Computed values

| Compound | Symmetry | System | experimental value | Theory | Mean atomic volume [Å3/atom] |
|---|---|---|---|---|---|
| monoclinic Gd4Pd4Ge3 | No. 15 | - | - | PBE+U | 20.8 |
| monoclinic Ta3VO10 | No. 6 | biaxially strained by -1.5% in the (100) plane | - | DFT (PBEsol) | 13.1 |
| 4H-ZnS | - | starting from the P63mc structure | volume = 19.81 Å³/atom (4-layer polytype, diffraction) | r2SCAN meta-GGA | 19.6 |
| trigonal InGa3N3As | No. 156 | -1.2% strain applied along the [0001] axis | - | DFT (PBEsol) | 14.8 |